Calculated properties

Sn3 Sr1 [R-3m] was studied in the Boltzmann equation for a metal (r2SCAN, scaled by Ziman's formula, with PBEsol's spin-orbit correction), where its phonon-limited resistivity at 77 K from the Ziman formula (r2SCAN, including any spin-orbit correction) equals 21.68 micro-ohm cm.

Be1 Cu2 Ge1 S4 [I-42m] was studied in HSE06, where its cell volume per atom equals 17.3 Å³/atom.

The (101) face of Cu1 Ga1 S1 Se1 [I2_12_12_1] was studied in r2SCAN, where its surface energy per unit area equals 0.51 J/m².

Mg1 O5 Sn2 [Cmcm] was studied in r2SCAN (remark: with a line 88% as strong at 602 cm⁻¹), where its strongest IR peak position equals 412 cm-1.

Within r2SCAN+rVV10, Bi2 O1 S2 [C2/m] is found to have a r2SCAN-BTE κl ∥ a at 300 K of 1.09 W m⁻¹ K⁻¹, a r2SCAN lattice thermal conductivity κL in the b direction at 300 K from the phonon Boltzmann equation of 4.55 W m⁻¹ K⁻¹, a κL along c at 300 K (r2SCAN-BTE) of 1.43 W m⁻¹ K⁻¹, a κ-weighted median phonon MFP (r2SCAN, BTE, 300 K) of 12.4 nm, an average LTC at 300 K excluding isotope scattering, from r2SCAN Boltzmann transport calculations of 2.34 W m⁻¹ K⁻¹ and a four-phonon scattering fraction for heat-carrying modes at 300 K from the Boltzmann transport equation with r2SCAN of 11.0 %.

P4 Si1 Sn1 Zn2 [I-4] was studied in G₀W₀@r2SCAN, with spin-orbit coupling where it matters, at 300 K, where its G0W0 electron density-of-states effective mass equals 0.53 m0.

Within r2SCAN+U, Cu1 Fe1 O6 Pr2 [P2_1/c] is found to have a lowest optical phonon frequency at Γ of 87 cm-1.

wolframite-type indium orthotantalate was studied in r2SCAN, where its ρ equals 8.23 g/cm3, its E_hull (compound itself excluded from the hull) equals -58 meV per atom and its cohesive energy (E_coh) equals 6.25 eV atom⁻¹.

Co4 Fe2 Ga1 Si1 [R-3m] was studied in r2SCAN, where its ρ equals 8.28 g/cm3, its E_hull (compound itself excluded from the hull) equals -8 meV per atom, its cohesive energy (E_coh) equals 4.82 eV atom⁻¹ and its D(EF) equals 0.16 per eV per atom.

Within r2SCAN, the (110) face of B2 Mo1 Nb2 [P4/mbm] is found to have a surface energy per unit area of 3.53 J/m².

The (001) surface of PbSn3O8 [Immm] was studied in r2SCAN, where its surface energy per unit area equals 1.20 J/m².

Within G₀W₀@r2SCAN, Mg3Te2Se [R-3m] is found to have a one-shot GW gap Eg to which the spectrum is adjusted of 2.49 eV and a quasi-particle gap from single-shot GW of 2.49 eV.

Within the Bethe-Salpeter equation for an X-ray absorption spectrum (on r2SCAN's bands), SrHfGeO5 [C2/c] (remark: at one of O's 3 sites) is found to have a Bethe–Salpeter O 1s photoabsorption cross section at the lowest-energy peak of 1.30 Mb.

Br2 Cl1 Hg3 Sb1 [Pm] was studied in r2SCAN+rVV10, where its magnetic moment equals 0.00 Bohr magnetons per atom.

Within HSE06 with spin-orbit coupling where it matters, over all directions, hexagonal WSi2 [P6222] is found to have an electron band mass of 0.43 m0.

The (01-12) surface of Ti3Pt2Zn [P-3m1] was studied in r2SCAN, where its surface energy per unit area equals 1.92 J/m².

Sc3CrO6 [R-3] (temperature: 300) was studied in r2SCAN (remark: without scattering by spins), where its LTC in the direction of easiest heat flow at 300 K from the phonon Boltzmann equation at the r2SCAN level equals 19.52 W m⁻¹ K⁻¹, its average LTC at 300 K excluding isotope scattering, from r2SCAN Boltzmann transport calculations equals 18.83 W m⁻¹ K⁻¹, its r2SCAN-BTE κl ∥ a at 300 K equals 19.52 W m⁻¹ K⁻¹, its r2SCAN lattice thermal conductivity κL in the b direction at 300 K from the phonon Boltzmann equation equals 19.52 W m⁻¹ K⁻¹ and its κL along c at 300 K (r2SCAN-BTE) equals 17.35 W m⁻¹ K⁻¹.

SrSn3S4 [R-3m] was studied in r2SCAN, where its ρ equals 4.64 g/cm3, its E_hull (compound itself excluded from the hull) equals 106 meV per atom and its cohesive energy (E_coh) equals 3.80 eV atom⁻¹.

Within r2SCAN, HfBeSi [P63/mmc] is found to have a ρ of 8.53 g/cm3, an E_hull (compound itself excluded from the hull) of -89 meV per atom, a cohesive energy (E_coh) of 5.65 eV atom⁻¹ and a D(EF) of 0.12 per eV per atom.

Within r2SCAN+rVV10, ordered MgTe0.5S0.5 [R3m] is found to have a r2SCAN-BTE κl ∥ a at 300 K of 12.86 W m⁻¹ K⁻¹, a r2SCAN lattice thermal conductivity κL in the b direction at 300 K from the phonon Boltzmann equation of 12.86 W m⁻¹ K⁻¹, a κL along c at 300 K (r2SCAN-BTE) of 8.34 W m⁻¹ K⁻¹, a κ-weighted median phonon MFP (r2SCAN, BTE, 300 K) of 53.2 nm, an average LTC at 300 K excluding isotope scattering, from r2SCAN Boltzmann transport calculations of 11.98 W m⁻¹ K⁻¹ and a four-phonon scattering fraction for heat-carrying modes at 300 K from the Boltzmann transport equation with r2SCAN of 13.8 %.

Hf1 Ir1 V1 [Cmcm] was studied in r2SCAN, where its shear modulus G equals 90 GPa and its Young's modulus of elasticity equals 239 GPa.

ordered Mg0.25Zn0.75S [P-43m] was studied in HSE06, where its computed direct gap Eg^dir equals 3.51 eV, its ρ equals 3.51 g/cm3 and its E_hull (compound itself excluded from the hull) equals 14 meV per atom. Experimentally, Mg0.25Zn0.75S (alloy, P63mc) has a band gap of 3.95 eV (film, 300 K, optical transmission).

Within phonons at Γ and the response to a field (r2SCAN+U), Ba2ZnWO6 [Fm-3m] is found to have a static relative permittivity supplied to AMSET of 31.9 and an effective energy of the polar optical phonons of 62 meV.

Within r2SCAN, Au2 In1 Mg3 [Pmc2_1] is found to have a ρ of 8.22 g/cm3, an E_hull (compound itself excluded from the hull) of 32 meV per atom, a cohesive energy (E_coh) of 2.85 eV atom⁻¹ and a D(EF) of 0.27 per eV per atom.